{"compound": "wurtzite aluminum monophosphide", "space_group": "P6₃mc, hexagonal", "method": "r²SCAN", "remark": "without LO-TO splitting", "top zone-centre optical mode [cm⁻¹]": 438}
{"compound": "Sn2Si3Ge5", "space_group": "R3m", "system": "-1.5% uniaxial strain along [1-100]", "method": "GGA-PBE", "volume [A^3/atom]": 24.8}
{"compound": "orthorhombic GeO₈SiW₂", "space_group": "Cmm2, orthorhombic", "method": "GGA-PBE", "volume [A^3/atom]": 10.2}
{"compound": "rhombohedral As₂RuSn", "space_group": "R3m, rhombohedral", "system": "at 2 GPa", "method": "GGA-PBE", "theoretical band gap E_g [eV]": 0.00}
{"compound": "germanium(II) selenide", "system": "2D sheet", "method": "GGA-PBEsol", "EA [eV]": 3.44}
{"compound": "MnCo3", "space_group": "Pm-3m", "system": "on the lattice of TiCo3", "method": "GGA-PBE", "N(E) within ~0.2 eV of E_F [states/eV per atom]": 1.620, "⟨v_F⟩ [10⁵ m/s]": 2.390, "electron spin polarization in an energy window around E_F [%]": -14.32, "max. atomic spin moment m_s [μ_B]": 2.663, "measured": "unstrained Co0.75Mn0.25 (alloy, Fm-3m): ordered moment 0.6 μB (for Co, average moment)"}
{"compound": "WReSe3Te", "space_group": "Imm2", "method": "PBE+D3(BJ)", "remark": "doubtful", "N(E) within ~0.4 eV of E_F [states/eV per atom]": 0.444, "electron spin polarization in an energy window around E_F [%]": 20.47}
{"compound": "orthorhombic boron nitride", "space_group": "Fmm2, orthorhombic", "method": "PET-OMAD-S (machine-learned potential)", "remark": "doubtful: it includes the strain energy of another functional's geometry", "total-energy difference E − E_R3m [meV per atom]": 1.20}
{"compound": "monoclinic titanium orthosilicate", "space_group": "P2₁, monoclinic", "method": "GGA-PBE", "remark": "doubtful", "electron effective mass [m0]": 2.84}
{"compound": "hexagonal C₂NbSi", "space_group": "P6₃mc, hexagonal", "method": "GGA-PBEsol", "bulk elastic modulus [GPa]": 200}
{"compound": "orthorhombic O₄TiW", "space_group": "Cmmm, orthorhombic", "method": "PET-MAD-S 1.6 (machine-learned potential)", "bulk elastic modulus [GPa]": 241}
{"compound": "BiI₆Sb", "system": "2D sheet", "method": "r²SCAN", "ionisation energy [eV]": 6.38}
{"compound": "Sn3Si2GeO12", "space_group": "P2", "system": "at 5 GPa", "method": "r²SCAN", "electron effective mass [m0]": 0.38}
{"compound": "tetragonal ordered Si₀.₅Ge₀.₂₅Sn₀.₂₅", "space_group": "P4̄m2, tetragonal", "system": "ε_biax = +1.2% in the (001) plane", "method": "LDA", "volume [A^3/atom]": 23.9}
{"compound": "tetragonal ordered Sn₀.₅Ge₀.₅Se₂", "space_group": "P4̄2₁m, tetragonal", "method": "MACE-MPA-0+D3(BJ) (machine-learned potential)", "lowest ω_opt(Γ) (< 0 if imaginary) [cm⁻¹]": -60.12}
{"compound": "tetragonal O₆RuSr₂Ti", "space_group": "I4/m, tetragonal", "method": "GGA-PBE", "electron spin polarization in an energy window around E_F [%]": -79.70, "max. atomic spin moment m_s [μ_B]": 1.369}
{"compound": "In3GaSe4", "space_group": "P3m1", "system": "-2% biaxial strain in the (0001) plane", "method": "PBE+D3(BJ)", "elastic strain energy [meV per atom]": 6.674, "average in-plane normal stress (+ tensile, − compressive) [GPa]": -1.816}
{"compound": "CuAu-I-type GaAs₀.₅Sb₀.₅", "system": "ε_biax = +2% in the (001) plane", "method": "GGA-PBEsol", "lattice strain perpendicular to the (001) planes [%]": -1.967}
{"compound": "alpha-sodium azide", "system": "at 6 GPa", "method": "PBEsol+D3(BJ)", "directionally averaged hole effective mass (harmonic mean) [m0]": 2.296}
{"compound": "titanium disulphide", "system": "2D sheet", "method": "GGA-PBE", "ionisation energy [eV]": 5.78}
{"compound": "willemite-II trisilicon tetranitride", "method": "GGA-PBEsol", "volume [A^3/atom]": 9.6, "measured": "Si3N4 (P63/m): volume 10.39 Å³/atom (200 K, diffraction)"}
{"compound": "trigonal AuBi", "space_group": "P3m1, trigonal", "method": "GGA-PBE", "volume [A^3/atom]": 27.7}
{"compound": "MoMn4BP", "space_group": "Cmc21", "method": "GGA-PBE", "max. atomic spin moment m_s [μ_B]": 2.570}
{"compound": "hexagonal Pb₃SeTe₂", "space_group": "P6̄m2, hexagonal", "method": "GLLB-SC", "theoretical band gap E_g [eV]": 1.11}
{"compound": "K2Ca2AsP", "space_group": "P4mm", "method": "GGA-PBE", "electron effective mass [m0]": 0.26}
{"compound": "orthorhombic CrNbS₄", "space_group": "Cmmm, orthorhombic", "method": "PET-OMat-S (machine-learned potential)", "volume [A^3/atom]": 19.3}
{"compound": "Co3Fe", "space_group": "Pm-3m", "method": "GGA-PBE", "volume [A^3/atom]": 11.1}
{"compound": "Zn2AsH", "space_group": "P4/mmm", "method": "GGA-PBEsol", "remark": "without LO-TO splitting", "top zone-centre optical mode [cm⁻¹]": 620}
{"compound": "SiGe5N8", "space_group": "Cc", "system": "-2.4% biaxial strain in the (001) plane", "method": "GGA-PBE", "theoretical band gap E_g [eV]": 3.28}
{"compound": "orthorhombic F₆InNiRb", "space_group": "Imma, orthorhombic", "method": "r²SCAN", "max. atomic spin moment m_s [μ_B]": 1.760}
{"compound": "monoclinic Bi₃N₈V₃", "space_group": "Pm, monoclinic", "system": "under uniaxial strain of -2.4% in the [100] direction", "method": "PET-OMat-S (machine-learned potential)", "volume [A^3/atom]": 16.2}
{"compound": "monoclinic GePdPtSi", "space_group": "P2₁/m, monoclinic", "system": "ε_biax = -0.5% in the (100) plane", "method": "TPSS", "volume [A^3/atom]": 15.6}